Substitutional cobalt on the nickel site in CuNiIrS4 (No. 74) (1 in 4) was studied in DFT (r2SCAN), where its substitution energy equals -0.19 eV.
Sr2RuH6 (Fm-3m) was studied in hybrid DFT (HSE06), where its lattice constant a equals 7.582 Å, its density equals 4.304 g/cm³, its mean distance to the nearest neighbour equals 1.932 Å and its mean distance from Sr to its 12 nearest neighbours equals 2.686 Å. Experiment gives it a = 7.6 Å (diffraction) and a density of 4.25 g/cm³ (fluorite-type metal lattice).
Cd2ZnTe3(100) (No. 5) (6.7 Å film) was studied in DFT (r2SCAN), where its electron affinity equals 3.52 eV.
Within PET-MAD-S 1.6 (machine-learned potential), Sc2CuAuGa2 (No. 26) is found to have a bulk modulus of 95 GPa.